Calculated properties

We ran HSE06@PBE on a 2D sheet of MoO3 (isotropic in-plane strain of +1.2%) and found that its calculated band gap is 3.4 eV.
When O6SrTi3 in P4/mmm, #123 is calculated with DFT-PBEsol, the density of states within about 0.2 eV of the Fermi energy is 0.450 states/eV per atom and the spin polarization near EF is 72.71 %.
When ordered PbS0.5Se0.5 in R-3m, #166 is calculated with DFT-PBEsol, the a is 4.244 Å, the c lattice constant is 20.79 Å, the mass per unit volume is 8.073 g/cc and the mean nearest-neighbour distance is 2.982 Å.
When 1T-HfS2 in P-3m1, #164 is calculated with PET-OMat-S+D3(BJ) (machine-learned potential) (remark: without LO-TO splitting), the highest-frequency Γ mode without LO–TO splitting is 334 cm⁻¹. In the lab, it shows a highest zone-centre phonon of 336 cm⁻¹ (single crystal, Raman scattering).
When ordered Sn0.5Si0.5Se2 in C2, #5 (-4.5% (010) biaxial strain) is calculated with DFT-PBE (remark: doubtful), the orientationally averaged effective hole mass (harmonic average) is 0.913 m_e.
We ran MACE-MPA-0 (machine-learned potential) on Co3Fe2Pt3 in P-4m2, #115 (uniaxial ε_[001] = +2.4%, ε⊥ = 0) and found that its strain energy per atom is 7.011 meV per atom and its uniaxial stress (tension positive) is 6.972 GPa.
We ran PET-OMat-S (machine-learned potential) on ordered Ga0.5Al0.5P in R3m, #160 and found that its single-crystal elastic constant C44 is 43.06 GPa, its Poisson's ratio (Hill) is 0.243, its empirical Vickers hardness estimate is 7.338 GPa, its polycrystalline longitudinal sound velocity is 6.737 km s⁻¹, its transverse elastic wave velocity in the polycrystal is 3.925 km s⁻¹ and its θD from elastic constants is 470.8 K.
We ran RPBE+SOC on a 2D sheet of NbSSe3W (remark: doubtful) and found that its work function Φ is 5.2 eV.